compound & space group & system & method & remark & volume per atom [Å^3/atom] & lab value \\
\hline
HfZrBr$_3$Cl$_3$ & #189 & superlattice, 2/2 stacking & rev-vdW-DF2 & - & 28 & - \\
Ga2Ag2SeSTe2 & P3m1 & 1/1 superlattice & GGA-PBEsol & - & 21 & - \\
Sc2AlGaN4 & P4/mmm & 2 + 2 superlattice & SevenNet-0 (machine-learned potential) & - & 10 & - \\
SrGaSi & Pmma & 1 + 1 superlattice & GGA-PBEsol & - & 23 & - \\
HfVO$_4$ & #65 & superlattice, 1/1 stacking & r²SCAN & - & 11 & - \\
Pb5SnSe6 & C2/m & - & PET-OMat-S (machine-learned potential) & - & 30 & - \\
cinnabar mercury(II) telluride & - & - & PET-OMAD-S (machine-learned potential) & - & 30 & HgTe (F-43m): volume 33.85 Å³/atom (diffraction) \\
wurtzite AlAs & P63mc & - & MACE-MPA-0 (machine-learned potential) & - & 24 & AlAs (F-43m): volume 22.67 Å³/atom (diffraction) \\
Sc$_2$Ag$_4$MgAl & #129 & superlattice, 2/2 stacking & GGA-PBEsol & - & 18 & - \\
LiTaO3 & R-3c & - & GGA-PBEsol & - & 11 & LiTaO3 (R3c): volume 10.57 Å³/atom (293 K, diffraction) \\
B2 CuPd & Pm-3m & 1 + 1 superlattice & MEAM (force field) & - & 13 & CuPd (Pm-3m): volume 13.34 Å³/atom (diffraction) \\
sodium metatantalate & #38 & - & SevenNet-0+D3(BJ) (machine-learned potential) & doubtful & 12 & NaTaO3 (Pnma): volume 11.74 Å³/atom (diffraction) \\
YNiIr & #74 & superlattice, 1/1 stacking & GGA-PBEsol & - & 16 & - \\
Be$_2$YNbSiGe & #156 & superlattice, 1/1 stacking & GGA-PBE & - & 15 & - \\
half-Heusler TiNiGe & F-43m & - & PET-OMat-S (machine-learned potential) & - & 15 & - \\
TiWV$_2$O$_8$ & #3 & superlattice, 2/2 stacking & PET-OMat-S (machine-learned potential) & - & 11 & - \\
strontium sulphite & #11 & - & r²SCAN & - & 14 & - \\
Ca$_4$AsPO & #123 & superlattice, 2/2 stacking & MACE-MPA-0 (machine-learned potential) & - & 23 & - \\
GaAlP$_2$ & #115 & - & MACE-MPA-0+D3(BJ) (machine-learned potential) & - & 20 & - \\
ZrNbHfCN$_2$ & #123 & superlattice, 1/1 stacking & PET-OMat-S (machine-learned potential) & - & 12 & - \\
TaWSe2S2 & P3m1 & 4 + 4 superlattice & PBE+D3(BJ) & - & 19 & - \\
PbHfO3 & P4mm & - & SevenNet-l3i5+D3(BJ) (machine-learned potential) & - & 14 & PbHfO3 (Pbam): volume 13.97 Å³/atom (diffraction) \\
TaNbN$_2$ & #25 & - & MACE-MPA-0 (machine-learned potential) & - & 11 & - \\
B-α caesium tin iodide & - & - & BLYP & - & 54 & CsSnI3 (Pnma): volume 43.59 Å³/atom (300 K, diffraction) \\